DFT results

Compound; Space group; System; Functional; Remark; Result; measured
In2GaP2Bi; P3m1; Sn replacing Bi (SnBi), 1-in-4 replacement; LAK; doubtful: it includes the strain energy of another functional's geometry; substitution energy 0.06 eV; -
AlGaO3; P63/mmc; -; HSE06@PBE; -; calculated band gap 4.24 eV; AlGaO3 (alloy, R-3c): band gap = 6.45 eV (film, XPS energy-loss onset)
FeB-type TiSi; Pnma; (100) surface, 13.1 Å film; vdW-DF-cx; doubtful: it includes the strain energy of another functional's geometry; surface energy 2.77 J/m²; -
Bi2O2Te; I4/mmm; -; PBE+D4; -; formation energy -0.95 eV per atom; -